First-principles data

Compound  Space group  Case  Functional  Result  measured
ZnHgCs2F6  Fm-3m, No. 225  -  HSEsol  computed direct gap E_g^dir 3.73 eV; computed E_gap with SO coupling 3.67 eV; mass density 6.54 g/cm³; ΔE vs. competing phases 0 meV per atom  -
U2W  P6/mmm  -  PET-OMat, harmonic (on a structure that the potential relaxed and DFT didn't)  wavenumber of the lowest-lying q = 0 optical phonon computed with an ML potential (negative for an unstable mode) 22 cm-1; highest zone-centre mode wavenumber from an ML force field neglecting LO/TO splitting 151 cm-1; lowest phonon frequency at cell-doubling wavevectors from a machine-learning potential (negative if imaginary) 30 cm-1; imaginary soft-mode frequency from an ML potential (most negative value, 0 if none) 0 cm-1; upper limit of the phonon spectrum predicted by an ML potential 187 cm-1; first moment of the normalised phonon DOS from a machine-learned potential 110 cm-1  -
V2Nb  Fd-3m, No. 227  -  DFT (PBEsol)  PBEsol (∂P/∂T)_V at 300 K 3.79 MPa/K  -
RbSbO3  R-3, No. 148  -  r²SCAN+rVV10  ΔE_f -1.80 eV atom⁻¹  -
potassium peroxide  Immm, No. 71  -  DFT (PBE)  mass density 2.30 g/cm³; ΔE vs. competing phases -77 meV per atom; E_coh 3.05 eV atom⁻¹  KO (Cmce): density 2.4 g/cm³
TiMnO4  Pmn21, No. 31  -  r2SCAN meta-GGA  maximum local magnetic moment 2.46 μB; magnetization 0.00 T; magnetic energy difference ΔE = E_other − E_FM (lowest-energy other order) -30 meV per magnetic atom  -
HgK2SiTe4  I-42m, No. 121  -  HSE06 hybrid DFT  ΔE_f -0.64 eV atom⁻¹  -
BiLaO2Cl2  P21/m, No. 11  -  r²SCANh  ΔE_f -2.48 eV atom⁻¹  -
CsCu2I3  Cmcm  -  r²SCANh  computed bandgap 3.12 eV  -
MnFeAl4  F222  -  r2SCAN meta-GGA  maximum local magnetic moment 2.77 μB; magnetization 0.14 T; abs(P(E_F)) 88 %; magnetic energy difference ΔE = E_other − E_FM (lowest-energy other order) -161.3 meV per magnetic atom  -
Ac2CuO4  I4/mmm  double counting: fixed, kelvin: 600  PBEsol+DMFT at 600 K with a fixed double counting  magnetic-ion share of the DMFT DOS at the gap edge where that share is smaller (0 if gapless or if a wide band sets the gap) 0.0 %  -
Ca2Fe3O7  P-1  -  r²SCAN+U  volume 10.7 Å³/atom  -
TiOF  C2/m  double counting: following, kelvin: 600  PBEsol+DMFT at 600 K  magnetic-ion share of the DMFT DOS at the gap edge where that share is smaller (0 if gapless or if a wide band sets the gap) 0.0 %  -
FeSbF6  R-3, No. 148  -  r²SCAN+U  mass density 4.07 g/cm³; ΔE vs. competing phases 97 meV per atom  -
Sm2TiN3  P-3m1  -  DFT (PBE)  ΔE_f -1.39 eV atom⁻¹  -
CaTi2Ga4  I4/mmm  -  DFT (PBE)  net magnetic moment μ 0.00 μ_B/atom  -
EuBi2O4Cl  P4/mmm  -  DFT (PBE)  mass density 7.86 g/cm³; ΔE vs. competing phases -57 meV per atom; E_coh 4.43 eV atom⁻¹  -
Sn2GaNa  C2221, No. 20  -  r2SCAN meta-GGA  mass density 5.10 g/cm³; ΔE vs. competing phases -46 meV per atom; E_coh 2.82 eV atom⁻¹  -
UNSe  P4/nmm, No. 129  -  DFT (PBE)  ΔE_f -1.39 eV atom⁻¹  -
TlMnAs  P4/nmm, No. 129  -  r²SCAN+rVV10  mass density 7.83 g/cm³; ΔE vs. competing phases 14 meV per atom; E_coh 3.25 eV atom⁻¹; DOS at E_F 0.13 per eV per atom  -
NH4MnAs3S6  R3, No. 146  -  r2SCAN meta-GGA  maximum local magnetic moment 4.32 μB; magnetization 0.00 T; magnetic energy difference ΔE = E_other − E_FM (lowest-energy other order) -2 meV per magnetic atom  -
gadolinium fluorosulfide  P4/nmm, No. 129  -  DFT (PBE)  net magnetic moment μ 0.00 μ_B/atom  -
Cu2La  P6/mmm, No. 191  -  DFT (PBE)  volume 20.9 Å³/atom  volume 20.76 Å³/atom (diffraction)
Ni4MnO5  R-3m  -  HSE06 hybrid DFT  computed bandgap 3.82 eV  -
PbSb2O6-type calcium metaantimonate  -  -  derived from r²SCAN and from AFQMC on cohesion (with the RPA's size correction)  volumetric cohesive energy from auxiliary-field quantum Monte Carlo 0.351 eV/Å³  -
AlRb2S2I  C2/m, No. 12  -  HSEsol  computed direct gap E_g^dir 4.30 eV; mass density 3.08 g/cm³; ΔE vs. competing phases 31 meV per atom  -
LiCuSe  I4/mmm  -  r²SCANh  volume 23.7 Å³/atom  -
WTa4GeC4  P-6m2, No. 187  -  r2SCAN meta-GGA  ΔE_f -0.44 eV atom⁻¹  -
V3MnO6  R3, No. 146  -  r²SCAN+rVV10  volume 10.0 Å³/atom  -
BaTl4SBr4  I4/m, No. 87  -  r2SCAN meta-GGA  ΔE_f -1.26 eV atom⁻¹  -
CoNiO4  P2/m, No. 10  -  r2SCAN meta-GGA  ΔE_f -0.95 eV atom⁻¹  -
TcLi2F6  P-31m, No. 162  -  r2SCAN meta-GGA  net magnetic moment μ 0.00 μ_B/atom  -